LaScSe2O2 [Aea2] by DFT-r2SCAN -> volume per atom 18.7 Å^3/atom
Hf2SnSiO8 [I-4m2] by MACE-MPA-0 (machine-learned potential) -> volume per atom 12.3 Å^3/atom
IrPtSn₄ [P4/mmm, No. 123] by r2SCAN+SOC -> volume per atom 21.9 Å^3/atom
Li₂NiO₂ [P-3m1, No. 164] by DFT-HSE06 -> volume per atom 8.3 Å^3/atom; vs experiment: Li2NiO2 (Immm): volume 9.39 Å³/atom (diffraction)
BaLaAu₂Sn₂ [C2/m, No. 12] by SevenNet-l3i5 (machine-learned potential) (remark: doubtful: it relaxed to a cell whose proportions differ from the given one's by over 8%) -> volume per atom 29.7 Å^3/atom
zinc-blende gallium antimonide [F-43m, No. 216] by OFR2 -> volume per atom 28.2 Å^3/atom
Hf₂RuN [Immm, No. 71] by DFT-HSE06 -> volume per atom 15.7 Å^3/atom
AuPd2In [P4/mmm] by MS0 -> volume per atom 16.2 Å^3/atom
CoNiIr₄ [P4/mmm, No. 123] by DFT-HSE06 (remark: doubtful) -> volume per atom 13.5 Å^3/atom
Ti₃ZnAl₂ [Cmmm, No. 65] by DFT-HSE06 -> volume per atom 15.8 Å^3/atom
MgPtPdAu [Pmmm, No. 47] by rMS-RPBEl -> volume per atom 15.6 Å^3/atom
Mg₂V₂IBr₇ [Cm, No. 8] by r2SCAN+D3(BJ) (remark: not the ground state) -> volume per atom 27.1 Å^3/atom